Task: estimate the rVV10 result for PbO (I4/m, no. 87).
Answer: calculated widest gap near the Fermi level 0.968 eV and calculated gap between filled and empty levels 0.968 eV
Measurements on PbO (phase not stated) find a band gap of 2.0 eV.

Q: What does GGA-PBEsol give for Cu_Zn in ZnSiO3 (Ibam, no. 72) (1 in 8)?
A: The calculated widest gap near the Fermi level is 2.143 eV and the calculated gap between filled and empty levels is 0.841 eV.

Task: estimate the HSE06 hybrid DFT result for Ga_Al in AlNaI4 (I-4, no. 82) (1 in 8).
Answer: calculated widest gap near the Fermi level 4.247 eV and calculated gap between filled and empty levels 4.247 eV

Q: What does r2SCAN meta-GGA give for V_Sr (q = 0) in Sr3GeO5 (P-43m, no. 215) (36-atom cell)?
A: The calculated widest gap near the Fermi level is 2.586 eV and the calculated gap between filled and empty levels is 0.285 eV.

Task: estimate the HSE06+D3(BJ) result for Te_Se (site 2 of 3) in ordered InSe0.5S0.5 (P3m1, no. 156) (1 in 9).
Answer: calculated widest gap near the Fermi level 1.246 eV and calculated gap between filled and empty levels 1.246 eV

Q: What does HSE06 hybrid DFT give for In substituting for Cd (site 3 of 4) in Cd2SeTe (Cm) (1 in 16)?
A: The calculated widest gap near the Fermi level is 0.935 eV and the calculated gap between filled and empty levels is 0.000 eV.

Q: What does HSE06 hybrid DFT give for YGe2NbO8 (I-4m2)?
A: The calculated widest gap near the Fermi level is 4.549 eV and the calculated gap between filled and empty levels is 4.549 eV.

Task: estimate the HSE06 hybrid DFT result for Bi_Hg (next to 4 Se) in Hg3Cs2Se4 (C2/m, no. 12) (1 in 12).
Answer: calculated widest gap near the Fermi level 1.932 eV and calculated gap between filled and empty levels 0.000 eV
When undoped Hg3Cs2Se4 (Ibam) is measured, the optical gap is 2.1 eV (at an unstated temperature).

Q: What does HSE06 hybrid DFT give for Si_Ga (site 6 of 8) in ordered GaP0.75As0.25 (R3m, no. 160) (1 in 24) (remark: doubtful)?
A: The calculated widest gap near the Fermi level is 1.517 eV.
Experimentally, GaP0.75As0.25 (alloy, F-43m) has a band gap of 2.12 eV (300 K, indirect, single-crystal epitaxial film, optical measurement).

Task: estimate the HSE06+D3(BJ) result for V_Te (q = 0) (site 1 of 4) in In8Te4Se3S (Pm, no. 6) (32-atom cell).
Answer: calculated widest gap near the Fermi level 0.625 eV and calculated gap between filled and empty levels 0.625 eV

Q: What does HSE06 hybrid DFT give for Mg2Ba2Sb3 (P-1, no. 2)?
A: The calculated widest gap near the Fermi level is 0.734 eV and the calculated gap between filled and empty levels is 0.734 eV.

Task: estimate the HSE06 hybrid DFT result for Pb6S5Te (C2/m, no. 12).
Answer: calculated widest gap near the Fermi level 0.909 eV and calculated gap between filled and empty levels 0.909 eV

Task: estimate the GGA-PBEsol result for Br_F in CuSrSF (P4/nmm, no. 129) (1 in 8).
Answer: calculated widest gap near the Fermi level 1.563 eV and calculated gap between filled and empty levels 1.563 eV
In experiments on undoped CuSrSF (P4/nmm), the band gap is 3.1 eV.

Q: What does DD-RSH-CAM give for Bi2MnS4 (I41/amd, no. 141)?
A: The calculated widest gap near the Fermi level is 1.932 eV, the calculated gap between filled and empty levels is 1.932 eV and the largest spin moment on one atom is 4.470 μB.

Q: What does HISS give for Sn3Ta2SSe9 (P1, no. 1)?
A: The calculated widest gap near the Fermi level is 0.493 eV and the calculated gap between filled and empty levels is 0.493 eV.

Q: What does r2SCAN meta-GGA give for ordered CdS0.25Se0.75 (Pmn21, no. 31)?
A: The calculated widest gap near the Fermi level is 1.221 eV and the calculated gap between filled and empty levels is 1.221 eV.